At the PET-OMAD-S (machine-learned potential) level, Zn₂PdRh (P4/mmm, No. 123) shows an elastic constant C44 of 98.95 GPa, a Poisson's ratio ν_H in the Hill approximation of 0.321, a longitudinal acoustic velocity (polycrystalline average) of 4.939 km s⁻¹, a transverse wave speed c_T in a polycrystalline solid of 2.535 km s⁻¹ and a Debye characteristic temperature from elastic data of 356.4 K.
According to PET-OMat-S (machine-learned potential), ZnAuAgSiTe₄ (I4̄, No. 82) has a bulk modulus of 43 GPa.
According to r2SCAN+D3(BJ), zinc-blende GaAs (F-43m) (+1.5% shear strain between [110] and [001]) has a strain-induced change in total energy of 0.936 meV/atom and a shear stress τ of 0.910 GPa.
At the DFT-PBEsol level, Ni2CuAl (P4/mmm) shows a Debye characteristic temperature from elastic data of 508.5 K.
According to DFT (LDA), Ag₂ScY (P4/mmm, No. 123) (remark: doubtful: it includes the strain energy of another functional's geometry) has an E_mix (ref. YAg and ScAg, both Pm3̄m) of 25.99 meV/atom.
According to r2SCAN+rVV10, In₂NaBr₃ (Immm, No. 71) has a m_e* of 0.42 m₀.
At the DFT-r2SCAN level, CuPdTa (P6̄m2, No. 187) (in the unit cell of TaNiCu) shows a basal-plane ρλ of 8.821 10⁻¹⁶ Ω m² and a ρ_0λ along c of 5.729 10⁻¹⁶ Ω m².
At the PBEsol on HSE06 bands + SOC level, AgSiAs (R3m, No. 160) shows a c-axis electron mobility μ_n (300 K) of 1695 cm2/V·s, a directionally averaged hole mobility at 300 K of 608.4 cm2/V·s, a mobility of holes parallel to the basal plane at T = 300 K of 849.7 cm2/V·s and a hole mobility along the c axis at 300 K of 125.8 cm2/V·s.
According to PET-MAD-S 1.6 (machine-learned potential), RuHfN (P4/nmm, No. 129) (remark: without LO-TO splitting) has a highest Γ-point phonon frequency of 648 cm⁻¹.
According to DFT-PBEsol, Al₆ZrY₂ (P6/mmm, No. 191) (remark: without LO-TO splitting) has a highest Γ-point phonon frequency of 413 cm⁻¹.
At the PET-OMat-S (machine-learned potential) level, InAl₂Y₆Mg₃ (Immm, No. 71) shows a transverse wave speed c_T in a polycrystalline solid of 2.767 km s⁻¹ and a Debye characteristic temperature from elastic data of 310.6 K.
In the lab, Ni0.5Pt0.5 (alloy, Fm-3m) shows an ordered moment of 0.28 μB (for Ni, magnetic diffuse neutron scattering). According to DFT-HSE06, NiPt (R3̄m, No. 166) has a DOS within ~0.2 eV of E_F of 0.283 states/eV per atom, a spin polarisation of the electronic states near the Fermi level of 1.43 % and a highest spin moment of any atom of 1.173 Bohr magnetons.